1. ZnCdSe2 (P3m1), 2 + 2 superlattice: HSE06 calculated band-gap energy 1.74 eV [measured: ZnCdSe2 (alloy, F-43m): band gap = 2.1 eV (experimental value quoted from Adachi's 2009 compilation)]
2. indium (I4/mmm), -1% uniaxial strain along [001]: LDA D(E) averaged from about 0.2 eV below to about 0.2 eV above EF 0.442 states/eV per atom, mean Fermi speed 14.78 10⁵ m/s, unscreened plasma energy averaged over polarisation directions 10.31 eV, in-plane Drude plasma frequency 10.23 eV, intraband plasma energy for polarisation parallel to the c axis 10.47 eV, direction-averaged ρλ 7.331 10⁻¹⁶ Ω m² [measured: unstrained In (I4/mmm): plasma energy = 10.9 eV (unrestricted Drude plus two-Lorentz fit)]
3. TaMoCo6 (P-6m2), on the lattice of TaMoRh6: PBEsol total magnetic moment per atom 0.35 μB per atom
4. TiGe3Te8 (P2): r²SCAN+SOC D(E) averaged from about 0.4 eV below to about 0.4 eV above EF 0.449 states/eV per atom
5. Mo2Zn2C (P63/mmc): PET-OMAD-S (machine-learned potential) lowest optical-branch frequency at the BZ center (negative for an imaginary mode) -49.31 1/cm
6. Al3PBiSb (P3m1): PET-OMAD-S (machine-learned potential) enthalpy of formation -0.11 eV/atom
7. NiAs-type magnesium telluride: LDA (remark: doubtful: it includes the strain energy of another functional's geometry) relative energy vs. the sphalerite-type polymorph -23.86 meV atom⁻¹
8. YZrSnC (P-3m1): r²SCAN+SOC D(E) averaged from about 0.2 eV below to about 0.2 eV above EF 0.375 states/eV per atom